According to DFT (PBEsol), PtSi (Pmmn) has a volume of 14.5 Å³ per atom. Experimentally, PtSi (Pnma) has a volume of 14.79 Å³/atom (diffraction).
According to r2SCAN meta-GGA, Co2Cu4Al9 (P-3m1) has a volume of 14.1 Å³ per atom.
At the r2SCAN+D3(BJ) level, PtNb2Se6 (C2/m) (biaxially strained by +1.6% in the (010) plane) shows a volume of 22.6 Å³ per atom.
According to DFT (PBEsol), Ta7Zn6 (R-3m) has a volume of 15.5 Å³ per atom.
At the r2SCAN meta-GGA level, VAgZn6 (P4/mmm) shows a volume of 14.3 Å³ per atom.
At the DFT (PBEsol) level, NaTi2O4 (Imm2) shows a volume of 12.0 Å³ per atom. In the lab, NaTi2O4 (Pnma) shows a volume of 10.51 Å³/atom (diffraction).
At the r2SCAN+SOC level, IrPtAg2Al4 (P4mm) shows a volume of 15.1 Å³ per atom.
At the BEEF-vdW level, In2ZrC (P63/mmc) shows a volume of 19.3 Å³ per atom.
According to r2SCAN meta-GGA, Cd5S3Se2 (Cm) has a volume of 26.8 Å³ per atom.
According to r2SCAN meta-GGA, AuAg4 (I4/m) has a volume of 17.3 Å³ per atom.
According to HSE06 hybrid DFT, KRb3Li4Te4 (Pmm2) has a volume of 31.9 Å³ per atom.
According to PET-OMat-S (machine-learned potential), NaInTiF6 (P312) has a volume of 18.1 Å³ per atom.
At the r2SCAN+D3(BJ) level, Pd4Te3SeCl8 (Cm) shows a volume of 23.2 Å³ per atom.
According to r2SCAN meta-GGA, rocksaline MgMoN2 (under uniaxial strain of +0.5% in the [11-20] direction) has a volume of 9.7 Å³ per atom. In the lab, unstrained MgMoN2 (P63/mmc) shows a volume of 9.68 Å³/atom (298 K, diffraction).
According to DFT (PBEsol), MgCu2SiS2Se2 (C2) has a volume of 19.9 Å³ per atom.
At the r2SCAN+D3(BJ)-ATM+SOC level, C14H24Si2 (C2/m) shows a volume of 9.6 Å³ per atom. In the lab, it shows a volume of 10.27 Å³/atom (173 K, diffraction).
According to MACE-MPA-0+D3(BJ) (machine-learned potential), rhombohedral Lu6MoO12 has a volume of 12.7 Å³ per atom.
At the DFT (PBEsol) level, L12 Pd3Sn (Pm-3m) (-3% biaxial strain in the (001) plane) shows a volume of 15.3 Å³ per atom. In the lab, unstrained Pd3Sn (Pm-3m) shows a volume of 15.61 Å³/atom (diffraction).
According to rev-vdW-DF2, SnSeTe (P21/m) has a volume of 30.2 Å³ per atom.
According to r2SCAN meta-GGA, Rb2I3BrF2 (I4mm) has a volume of 34.5 Å³ per atom.
According to MACE-MPA-0 (machine-learned potential), Pb7S2Se2Te3 (R-3m) has a volume of 31.5 Å³ per atom.
At the HSEsol level, hexagonal Ni3In (remark: doubtful) shows a volume of 12.6 Å³ per atom.
According to PET-OMat-S (machine-learned potential), PtCuPTe2 (Cmc21) (biaxially strained by +2% in the (100) plane) has a volume of 22.5 Å³ per atom.
At the PET-MAD-S 1.6 (machine-learned potential) level, Mg3CdTi4N8 (P1) shows a volume of 12.8 Å³ per atom.